First-principles data

zinc-blende SnC was studied in DFT (PBE), where its a-axis lattice constant equals 5.089 Å, its density equals 6.587 g cm⁻³, its average nearest-neighbor distance equals 2.204 Å, its shortest bond length from C to its first coordination sphere equals 2.204 Å and its longest C–neighbour distance in the first coordination sphere equals 2.204 Å.

Within DFT (PBEsol), Pt3NiSi4 [Cmc21] (-2% biaxial strain in the (001) plane) is found to have an a-axis lattice constant of 6.912 Å, a b of 11.51 Å, a c-axis lattice parameter of 5.582 Å, a density of 11.31 g cm⁻³, an average nearest-neighbor distance of 2.349 Å and a shortest bond length from Ni to its first coordination sphere of 2.319 Å.

Within PBE+D3(BJ), AuInCl4 [C2/m] is found to have an a-axis lattice constant of 11.75 Å, a b of 3.799 Å, a c-axis lattice parameter of 7.054 Å, a density of 4.835 g cm⁻³, an average nearest-neighbor distance of 2.565 Å and a lattice parameter β (conventional cell) of 98.35 deg.

Within DFT-LDA, full-Heusler MnCo2Si is found to have an a-axis lattice constant of 5.513 Å, a density of 7.964 g cm⁻³ and an average nearest-neighbor distance of 2.387 Å. Experiment gives it a = 5.645 Å.

chalcopyrite CdGeP2 [I-42d] was studied in r2SCAN meta-GGA, where its a-axis lattice constant equals 5.761 Å, its c-axis lattice parameter equals 10.83 Å, its density equals 4.564 g cm⁻³, its average nearest-neighbor distance equals 2.393 Å, its shortest bond length from Cd to its first coordination sphere equals 2.566 Å and its longest Cd–neighbour distance in the first coordination sphere equals 2.566 Å. When it is measured, a = 5.741, c = 10.775 Å and the density is 4.48 g/cm³ (chalcopyrite).

Within DFT (PBEsol), MgSnO2 [P2_1/m] (under biaxial strain of -1.5% in the (001) plane) is found to have an a-axis lattice constant of 4.905 Å, a b of 3.463 Å, a c-axis lattice parameter of 7.519 Å, a density of 4.666 g cm⁻³, an average nearest-neighbor distance of 2.035 Å and a shortest bond length from Sn to its first coordination sphere of 2.132 Å.

Within DFT (PBE), Pb6SSe5 [C2/m] is found to have an a-axis lattice constant of 7.574 Å, a b of 13.12 Å, a c-axis lattice parameter of 7.575 Å, a density of 7.817 g cm⁻³, an average nearest-neighbor distance of 3.059 Å and a lattice parameter β (conventional cell) of 109.5 deg.

ordered MoS0.5Se1.5 [P-3m1] was studied in r2SCAN+D3(BJ), where its a-axis lattice constant equals 3.268 Å, its c-axis lattice parameter equals 25.68 Å, its density equals 6.446 g cm⁻³ and its average nearest-neighbor distance equals 2.486 Å.

Within DFT (PBEsol), ordered Cd0.5Hg0.5S0.5Te0.5 [P4/mmm] (pressurized to 1.5 GPa) is found to have an a-axis lattice constant of 4.019 Å, a c-axis lattice parameter of 5.790 Å, a density of 8.393 g cm⁻³, an average nearest-neighbor distance of 2.842 Å, a shortest bond length from Hg to its first coordination sphere of 2.842 Å and a longest Hg–neighbour distance in the first coordination sphere of 2.895 Å.

Hg2K [Imma] (+1.2% [100] uniaxial strain) was studied in DFT (PBE), where its a-axis lattice constant equals 5.435 Å, its b equals 8.167 Å, its c-axis lattice parameter equals 9.342 Å, its density equals 7.053 g cm⁻³, its average nearest-neighbor distance equals 3.324 Å and its shortest bond length from Hg to its first coordination sphere equals 3.154 Å. In experiments on Hg2K (Imma), a = 5.16, b = 8.1, c = 8.77 Å (diffraction, on the paper's own axes). In experiments on unstrained Hg2K (α, Hg2K type, orthorhombic, Imma), the density is 7.95 g/cm³.

Within DFT (PBEsol), VMoN2 [P-3m1] (-1.5% biaxial strain in the (0001) plane) is found to have an a-axis lattice constant of 2.738 Å, a c-axis lattice parameter of 5.482 Å, a density of 8.160 g cm⁻³, an average nearest-neighbor distance of 2.066 Å, a shortest bond length from V to its first coordination sphere of 2.040 Å and a longest V–neighbour distance in the first coordination sphere of 2.040 Å.

Co6WNb [P-6m2] (non-spin-polarized) was studied in DFT (PBE), where its a-axis lattice constant equals 5.128 Å, its c-axis lattice parameter equals 4.112 Å, its density equals 11.18 g cm⁻³ and its average nearest-neighbor distance equals 2.484 Å.